Computed values

Ag2HgGeS3Te (Cm, no. 8), +3% biaxial strain in the (001) plane, other dimensions held | r2SCAN0 | strain-induced change in total energy: 14.22 meV atom⁻¹ | mean in-plane normal stress in the tension-positive convention: 2.866 GPa
ScInSe2 (R-3m, no. 166) | r2SCAN+SOC | volume: 25 Å^3/atom
SnGe2C (R3m, no. 160), at 4 GPa | HSE06 hybrid DFT | D(E) averaged from about 0.2 eV below to about 0.2 eV above EF: 0.017 states/eV per atom
CsBrI2 (R-3m) | HSE06 hybrid DFT | calculated smallest valence-to-conduction band gap at the same k-point: 2.605 eV
Ba2ScRuO6 (R-3m, no. 166), on the lattice of Ba2LaRuO6 | HSE06 hybrid DFT | calculated energy band gap: 2.0 eV
ordered Ba0.5Sr0.5Al0.5Ga1.5O4 (P3, no. 143) | PBEsol+D3 (remark: doubtful: it includes the strain energy of another functional's geometry) | enthalpy of mixing ΔH_mix from the P-31m end members BaSrAl4O8 and BaSrGa4O8: 1.236 meV atom⁻¹
BeZnTe2 (P3m1, no. 156), -2.25% biaxial strain in the (0001) plane | r2SCAN meta-GGA | unit cell dimension a: 4.056 Å | unit cell dimension c: 6.932 Å | ρ_calc: 5.542 g/cm3 | average nearest-neighbour interatomic distance: 2.487 Å | d_min(Te–first shell): 2.451 Å | maximum first-shell Te–neighbour separation r_max: 2.623 Å
LiZn2GaMg (I-4m2, no. 119) | HSE06 hybrid DFT (remark: doubtful: the cell is unstable against strain in DFT) | elastic constant C11: -44.16 GPa | elastic constant C12: 118.1 GPa | elastic constant C13: 35.93 GPa | elastic constant C33: 77.36 GPa | elastic constant C44: 9.49 GPa
Bi3SbSe2Te4 (R3m, no. 160) | rVV10 | volume: 33 Å^3/atom
ordered LuTa0.5Nb0.5O4 (P2, no. 3) | DFT (PBEsol) | ε(0): 18
Ti2Sn (P6_3/mmc, no. 194) | MS2 | volume: 18 Å^3/atom [lab value: volume 17.81 Å³/atom (diffraction)]
Pd2InCu3 (P4/mmm, no. 123) | DFT (PBEsol) | lowest zone-center optical phonon frequency (negative if imaginary): 92.92 cm-1